Calculated properties

Q: What does HSE06+D3(BJ) give for neutral Hg on the Cd site (HgCd) in CdHgTe2 (space group P21/c, monoclinic) (calculated in a cell of 32 atoms)?
A: The calculated largest spacing between adjacent energy levels near the Fermi level is 1.271 eV and the calculated occupied-unoccupied gap is 1.271 eV.

Q: What does HSE06 give for a Nb dopant on a La site (NbLa) in orthorhombic LaTaO4 (on 1 of 4 sublattice sites)?
A: The calculated largest spacing between adjacent energy levels near the Fermi level is 3.451 eV, the calculated occupied-unoccupied gap is 1.081 eV and the net spin magnetization integrated over the cell is 2 μB.

Q: What does AM05 give for beta-BeO?
A: The calculated largest spacing between adjacent energy levels near the Fermi level is 7.288 eV and the calculated occupied-unoccupied gap is 7.288 eV.
When BeO (wurtzite, P63mc) is measured, the band gap is 10.63 eV (77 K, direct).

Task: estimate the DD-RSH-CAM result for a Sb dopant on a Te site (SbTe) in KAuTe2 (space group P4/mbm, tetragonal) (on 1 of 16 sublattice sites).
Answer: calculated largest spacing between adjacent energy levels near the Fermi level 0.674 eV, calculated occupied-unoccupied gap 0.674 eV, net spin magnetization integrated over the cell 1 μB and maximum atom-resolved spin moment 0.500 μB

Q: What does HSE06 give for a Cr dopant on an In site (CrIn) in wolframite InNbO4 (on 1 of 4 sublattice sites)?
A: The calculated largest spacing between adjacent energy levels near the Fermi level is 4.171 eV, the calculated occupied-unoccupied gap is 4.171 eV, the net spin magnetization integrated over the cell is 3 μB and the maximum atom-resolved spin moment is 2.643 μB.

Task: estimate the HSE06 result for As substituting for S in Zn5SSe3Te (space group R3m) (1 in 4).
Answer: calculated largest spacing between adjacent energy levels near the Fermi level 1.632 eV and calculated occupied-unoccupied gap 0.000 eV

Q: What does N12 give for CsY2F7 (space group Cmmm)?
A: The calculated largest spacing between adjacent energy levels near the Fermi level is 7.301 eV and the calculated occupied-unoccupied gap is 7.301 eV.

Q: What does HSE06 give for a neutral missing Zr atom (VZr) (8-fold site) in LaZr2NbO8 (space group C2, monoclinic) (calculated in a cell of 24 atoms)?
A: The calculated largest spacing between adjacent energy levels near the Fermi level is 4.350 eV and the calculated occupied-unoccupied gap is 4.350 eV.

Task: estimate the HSE03 result for LiH3O2 (space group C2/m).
Answer: calculated largest spacing between adjacent energy levels near the Fermi level 6.545 eV and calculated occupied-unoccupied gap 6.545 eV

Q: What does M05 give for a vanadium dopant on a U site in Cs2US4 (space group I4/mmm, tetragonal) (on 1 of 5 sublattice sites) (remark: doubtful)?
A: The calculated largest spacing between adjacent energy levels near the Fermi level is 1.437 eV and the calculated occupied-unoccupied gap is 1.437 eV.

Q: What does HSE06 give for Fr3OI (space group P63/mmc, hexagonal)?
A: The calculated largest spacing between adjacent energy levels near the Fermi level is 2.342 eV and the calculated occupied-unoccupied gap is 2.342 eV.

Task: estimate the HSE06 result for Br substituting for Cl in a sheet of CoO8Cl2 (1 in 6).
Answer: calculated largest spacing between adjacent energy levels near the Fermi level 4.639 eV, calculated occupied-unoccupied gap 4.639 eV, net spin magnetization integrated over the cell 9 μB and maximum atom-resolved spin moment 2.708 μB

Task: estimate the r2SCAN result for a Hg dopant on a Tl site (HgTl) in ScAgTl2F6 (space group I4/m, tetragonal) (on 1 of 6 sublattice sites).
Answer: calculated largest spacing between adjacent energy levels near the Fermi level 1.968 eV and calculated occupied-unoccupied gap 0.435 eV

Task: estimate the HSE06 result for Ga4BNP4 (space group Cm, monoclinic).
Answer: calculated largest spacing between adjacent energy levels near the Fermi level 1.230 eV and calculated occupied-unoccupied gap 1.230 eV

Task: estimate the PBEsol0 result for Co substituting for Rh in Li3RhH4 (space group Cmcm) (1 in 8) (remark: doubtful).
Answer: calculated largest spacing between adjacent energy levels near the Fermi level 1.419 eV and calculated occupied-unoccupied gap 1.419 eV

Q: What does DD-RSH-CAM give for an As dopant on an O site (AsO) (site 4 of 4) in BaH2I2O7 (space group C2/c, monoclinic) (on 1 of 14 sublattice sites) (remark: doubtful)?
A: The calculated largest spacing between adjacent energy levels near the Fermi level is 2.931 eV.

Q: What does HISS give for a Li dopant on a Sn site (LiSn) in scrutinyite-type SnO2 (on 1 of 16 sublattice sites)?
A: The calculated largest spacing between adjacent energy levels near the Fermi level is 2.780 eV, the calculated occupied-unoccupied gap is 2.780 eV, the net spin magnetization integrated over the cell is 3 μB and the maximum atom-resolved spin moment is 0.865 μB.
Experimentally, SnO2 (Pbcn) has a band gap of 3.74 eV (film, optical transmission).

Q: What does HSE06 give for a neutral Sr vacancy (site 2 of 2) in Sr5Cu2O8 (space group I4/mmm) (45-atom cell)?
A: The calculated largest spacing between adjacent energy levels near the Fermi level is 1.278 eV, the calculated occupied-unoccupied gap is 0.411 eV, the net spin magnetization integrated over the cell is 2 μB and the maximum atom-resolved spin moment is 0.370 μB.

Task: estimate the r2SCAN+D3(BJ) result for W2Mo2S5Se3 (space group Cm, monoclinic).
Answer: calculated largest spacing between adjacent energy levels near the Fermi level 0.945 eV and calculated occupied-unoccupied gap 0.945 eV

Q: What does B3PW91 give for a W dopant on a Ti site (WTi) in TiS3 (space group P21/m, monoclinic) (on 1 of 8 sublattice sites) (remark: doubtful)?
A: The calculated largest spacing between adjacent energy levels near the Fermi level is 0.954 eV.
Experiment gives undoped TiS3 (P21/m) a band gap of 1.0 eV.

Task: estimate the HSE06 result for Ga3Al2B10P15 (space group P1) (close pair).
Answer: calculated largest spacing between adjacent energy levels near the Fermi level 1.385 eV and calculated occupied-unoccupied gap 1.385 eV

Q: What does DD-RSH-CAM give for a Lu dopant on a Ca site (LuCa) in scheelite-type CaMoO4 (on 1 of 8 sublattice sites) (remark: doubtful: the run may have ended in a false, metastable or unconverged electronic or spin state)?
A: The calculated largest spacing between adjacent energy levels near the Fermi level is 4.373 eV, the calculated occupied-unoccupied gap is 0.000 eV and the maximum atom-resolved spin moment is 0.283 μB.
In the lab, undoped CaMoO4 (tetragonal scheelite, I41/a) shows a band gap of 4.5 eV (single crystal, optical absorption).

Q: What does PBEsol give for a Sn dopant on an Al site (SnAl) in Ga2AlAsSe3 (space group Cm, monoclinic) (on 1 of 6 sublattice sites)?
A: The calculated largest spacing between adjacent energy levels near the Fermi level is 0.321 eV and the calculated occupied-unoccupied gap is 0.000 eV.

Q: What does HSE06 give for a Fe dopant on a Zn site (FeZn) in Ag2ZnI4 (space group Pmn21, orthorhombic) (on 1 of 4 sublattice sites)?
A: The calculated largest spacing between adjacent energy levels near the Fermi level is 3.066 eV, the calculated occupied-unoccupied gap is 3.066 eV, the net spin magnetization integrated over the cell is 4 μB and the maximum atom-resolved spin moment is 3.632 μB.